{"compound": "ScInSi2O7", "space_group": "C2", "method": "GGA-PBEsol", "shortest distance from Sc to its first shell of neighbours [Å]": 2.079, "longest distance from Sc to its first shell of neighbours [Å]": 2.163}
{"compound": "InLiO", "space_group": "P4/mmm", "method": "GGA-PBEsol", "density of states within about 0.2 eV of the Fermi level [states/eV per atom]": 0.152}
{"compound": "rutile germanium oxide", "space_group": "P42/mnm", "method": "LDA", "static permittivity": 12.9, "experiment": "static permittivity = 14.5 (single crystal, in the basal plane, infrared reflectance)"}
{"compound": "Ag-In-Sn-Bi compound Ag9InSnBi", "space_group": "Amm2", "system": "+1.5% uniaxial strain along [100]", "method": "GGA-PBEsol", "lattice constant a [Å]": 4.243, "lattice constant b [Å]": 5.933, "lattice constant c [Å]": 17.72, "density [g/cm³]": 10.52, "mean distance to the nearest neighbour [Å]": 2.892, "shortest distance from Ag to its first shell of neighbours [Å]": 2.867}
{"compound": "KNiPS4", "space_group": "P42/mnm", "system": "+2% biaxial strain in the (001) plane", "method": "r²SCAN", "mean electron mass [electron masses]": 1.18}
{"compound": "zinc indium aluminum oxide (ZnInAlO4)", "space_group": "Imma", "method": "r²SCAN", "theoretical band gap [eV]": 2.78}
{"compound": "calcium tungsten molybdenum oxide (Ca2WMoO8)", "space_group": "C2", "system": "-1% biaxial strain in the (010) plane", "method": "GGA-PBE", "volume [Å³ per atom]": 14.2}
{"compound": "magnesium zinc oxide (Mg2ZnO3)", "space_group": "P-3m1", "method": "BLYP+D3", "theoretical band gap [eV]": 2.58}